{"formula": "NH4Cl", "sg": "P-43m", "xc": "r2SCAN meta-GGA", "cell parameter a [Å]": 3.832}
{"formula": "BaCuTeF", "sg": "P4/nmm", "xc": "HSE06 hybrid DFT", "cell parameter a [Å]": 4.426, "c-axis lattice parameter [Å]": 9.505, "experimental value": "a = 4.43, c = 9.371 Å (cell quoted from ICSD entry 245624)"}
{"formula": "chalcopyrite copper indium telluride", "xc": "revTPSS", "cell parameter a [Å]": 6.219, "c-axis lattice parameter [Å]": 12.410, "experimental value": "a = 6.167 Å (chalcopyrite)"}
{"formula": "CsCdAuS2", "sg": "Cmme, no. 67", "xc": "SCAN", "cell parameter a [Å]": 6.690, "lattice parameter b [Å]": 14.031, "c-axis lattice parameter [Å]": 6.068, "experimental value": "a = 6.583, b = 14.055, c = 6.037 Å (diffraction, on the paper's own axes)"}
{"formula": "BaPd(IO3)4", "sg": "P1, no. 1", "xc": "PBE+D3", "cell parameter a [Å]": 5.800, "lattice parameter b [Å]": 7.346, "c-axis lattice parameter [Å]": 8.068, "α [°]": 105.27, "angle between the a and c axes [°]": 94.41, "unit cell angle ∠(a, b) [°]": 112.73}
{"formula": "rocksalt sodium bromide", "sg": "Fm-3m, no. 225", "xc": "revTPSS", "cell parameter a [Å]": 5.996, "experimental value": "a = 5.96 Å (cubic, single crystal)"}
{"formula": "Ca3Cr2Si3O12", "sg": "Ia-3d, no. 230", "xc": "revPBE", "cell parameter a [Å]": 12.206, "experimental value": "a = 12.05 Å (garnet)"}
{"formula": "tetragonal TlS", "sg": "I4/mcm", "xc": "DFT (PBE)", "cell parameter a [Å]": 7.999, "c-axis lattice parameter [Å]": 6.971, "experimental value": "a = 7.79, c = 6.79 Å (powder X-ray diffraction at room temperature)"}
{"formula": "Bi7O5F11", "sg": "C2, no. 5", "xc": "revPBE", "cell parameter a [Å]": 13.821, "lattice parameter b [Å]": 5.830, "c-axis lattice parameter [Å]": 9.441, "angle between the a and c axes [°]": 96.16, "experimental value": "a = 13.524, b = 5.529, c = 9.189 Å (293 K, powder X-ray diffraction, on the paper's own axes)"}
{"formula": "cubic nickel diselenide", "xc": "rVV10", "cell parameter a [Å]": 6.031, "experimental value": "a = 5.96 Å (pyrite)"}
{"formula": "lacunar spinel GaV4Se8", "sg": "F-43m", "xc": "rVV10", "cell parameter a [Å]": 10.310, "experimental value": "a = 10.141 Å (cubic lacunar spinel, powder, 300 K, x-ray diffraction)"}
{"formula": "BaNd2ZnO5", "sg": "I4/mcm, no. 140", "xc": "r2SCAN meta-GGA", "cell parameter a [Å]": 6.771, "c-axis lattice parameter [Å]": 11.561, "experimental value": "a = 6.747, c = 11.537 Å"}
{"formula": "L12 LiAl3", "xc": "BEEF-vdW", "cell parameter a [Å]": 4.009, "experimental value": "a = 4.01 Å (δ' (L12))"}
{"formula": "Pb7O4(BO3)Br3", "sg": "C2/c, no. 15", "xc": "r2SCANh", "cell parameter a [Å]": 16.474, "lattice parameter b [Å]": 8.917, "c-axis lattice parameter [Å]": 21.525, "angle between the a and c axes [°]": 98.50}
{"formula": "KH3Se2O6", "sg": "Pbcn", "xc": "BEEF-vdW", "cell parameter a [Å]": 16.594, "lattice parameter b [Å]": 6.585, "c-axis lattice parameter [Å]": 6.640}
{"formula": "Ba4B11O20F", "sg": "Cmc21, no. 36", "xc": "BEEF-vdW", "cell parameter a [Å]": 19.110, "lattice parameter b [Å]": 10.885, "c-axis lattice parameter [Å]": 8.751, "experimental value": "a = 18.811, b = 10.715, c = 8.603 Å (296 K, diffraction, on the paper's own axes)"}
{"formula": "K2CuNbS4", "sg": "Fddd, no. 70", "xc": "optB86b-vdW", "cell parameter a [Å]": 5.537, "lattice parameter b [Å]": 12.941, "c-axis lattice parameter [Å]": 22.841, "experimental value": "a = 5.585, b = 13.132, c = 23.126 Å (diffraction, on the paper's own axes)"}
{"formula": "bismuthinite (Bi2S3)", "sg": "Pnma", "xc": "r2SCANh", "cell parameter a [Å]": 11.627, "lattice parameter b [Å]": 3.987, "c-axis lattice parameter [Å]": 11.192, "experimental value": "a = 11.269, b = 3.972, c = 11.129 Å (diffraction, on the paper's own axes)"}
{"formula": "Magnéli phase tetratitanium heptoxide", "xc": "B3LYP", "cell parameter a [Å]": 5.641, "lattice parameter b [Å]": 7.037, "c-axis lattice parameter [Å]": 7.136, "α [°]": 64.32, "angle between the a and c axes [°]": 71.48, "unit cell angle ∠(a, b) [°]": 75.49, "experimental value": "a = 5.593 Å (X-ray diffraction, on the paper's own axes)"}
{"formula": "ZnB12O14(OH)10", "sg": "P21/c", "xc": "vdW-DF-cx", "cell parameter a [Å]": 11.498, "lattice parameter b [Å]": 8.594, "c-axis lattice parameter [Å]": 8.678, "angle between the a and c axes [°]": 102.42}
{"formula": "hafnium indium carbide MAX phase", "sg": "P63/mmc, no. 194", "xc": "SCAN", "cell parameter a [Å]": 3.298, "c-axis lattice parameter [Å]": 14.693, "experimental value": "a = 3.309, c = 14.723 Å (powder)"}
{"formula": "C15 LuFe2", "sg": "Fd-3m", "xc": "revPBE", "cell parameter a [Å]": 7.212, "experimental value": "a = 7.217 Å (MgCu2 type)"}
{"formula": "honeycomb sodium iridate", "xc": "AM05", "cell parameter a [Å]": 5.479, "lattice parameter b [Å]": 9.464, "c-axis lattice parameter [Å]": 5.598, "angle between the a and c axes [°]": 109.49, "experimental value": "a = 5.43, b = 9.4, c = 5.61 Å (single crystal, single-crystal XRD, on the paper's own axes)"}
{"formula": "strontium magnesium fluoride (SrMgF4)", "sg": "P21, no. 4", "xc": "SCAN", "cell parameter a [Å]": 7.422, "lattice parameter b [Å]": 16.806, "c-axis lattice parameter [Å]": 7.749, "angle between the a and c axes [°]": 104.98}